When SnGeS2Se2 (C2/m, No. 12) is calculated with r²SCAN+D3(BJ), the calculated maximum gap around the Fermi energy is 0.466 eV and the calculated electronic gap between occupied and empty levels is 0.466 eV.

We ran rSCAN on ScInGa2O6 (P3m1) and found that its calculated maximum gap around the Fermi energy is 2.575 eV and its calculated electronic gap between occupied and empty levels is 2.575 eV.

When a neutral Al interstitial in AlGaPAs (Pmm2) (32-atom cell) is calculated with RPBE, the calculated maximum gap around the Fermi energy is 0.339 eV and the calculated electronic gap between occupied and empty levels is 0.000 eV.

We ran HSE06@PBE on InGa3Te2Se2 (P3m1, No. 156) and found that its calculated maximum gap around the Fermi energy is 0.966 eV and its calculated electronic gap between occupied and empty levels is 0.966 eV.

When molybdenum replacing tantalum (Mo_Ta) in 6H-Ba4Ta2O9 (P6_3/m, No. 176) (1 in every 4 substituted) is calculated with HSEsol, the calculated maximum gap around the Fermi energy is 2.842 eV, the calculated electronic gap between occupied and empty levels is 1.678 eV, the total magnetization of the cell is 1 μ_B and the maximum local spin moment is 0.415 μ_B.

When MoWSe4 (P-6m2, No. 187) is calculated with HSE, the calculated maximum gap around the Fermi energy is 1.267 eV and the calculated electronic gap between occupied and empty levels is 1.267 eV. Experiment gives Mo0.5W0.5Se2 (monolayer, P63/mmc) an optical gap of 1.63 eV (monolayer, 12 K, photoluminescence).

When calcium replacing lithium (Ca_Li) in LiC (Immm, No. 71) (-1% (001) epitaxial strain, dopant fraction 1/32) is calculated with GGA-PBEsol, the calculated maximum gap around the Fermi energy is 2.946 eV and the calculated electronic gap between occupied and empty levels is 0.000 eV.

We ran HSE on InAl2P2As (Imm2) and found that its calculated maximum gap around the Fermi energy is 1.910 eV and its calculated electronic gap between occupied and empty levels is 1.910 eV.

When rocksalt KI is calculated with PBE0, the calculated maximum gap around the Fermi energy is 5.802 eV and the calculated electronic gap between occupied and empty levels is 5.802 eV. When it is measured, the band gap is 6.32 eV (from Wannier series limit, n=1 and 2 lines, optical exciton series).

We ran HSE06@PBE on a sheet of WMo2S6 and found that its calculated maximum gap around the Fermi energy is 2.342 eV and its calculated electronic gap between occupied and empty levels is 2.342 eV.

We ran HSE06@PBE on chlorine replacing iodine (Cl_I) in demicheleite-(I) (BiSI) (1 in every 8 substituted) and found that its calculated maximum gap around the Fermi energy is 2.491 eV and its calculated electronic gap between occupied and empty levels is 2.491 eV. As measured, undoped BiSI (Pnma) has a band gap of 1.63 eV (band-edge photoluminescence peak at room temperature).

We ran GGA-PBE on tin replacing zinc (Sn_Zn) (site 2 of 3) in MgZnO2 (P3m1, No. 156) (1 in every 9 substituted) and found that its calculated maximum gap around the Fermi energy is 1.177 eV and its calculated electronic gap between occupied and empty levels is 1.177 eV. In experiments on MgZnO2 (alloy, P63mc), the band gap is 4.5 eV (film).